Computed values

compound; space group; case; method; result; expt.
AlOs₂Mo; Fm3̄m, cubic; -; DFT-PBE; lowest zone-centre optic mode frequency (negative when imaginary) 173.3 cm⁻¹; -
ordered Ga₁.₅Al₀.₅O₃; R3, rhombohedral; -; SCAN; theoretical band gap Eg 3.6 eV; Ga1.5Al0.5O3 (alloy, monoclinic beta, C2/m): band gap = 5.15 eV (film, XPS energy loss onset)
Ge₂BiSbTe₅; R3m, rhombohedral; under 6 GPa pressure; hybrid DFT (HSE06); theoretical band gap Eg 0.0 eV; -
Fe4CoPtNi2; P4/mmm; -; MACE-MPA-0 (machine-learned potential); ΔEf 0.0 eV/atom; -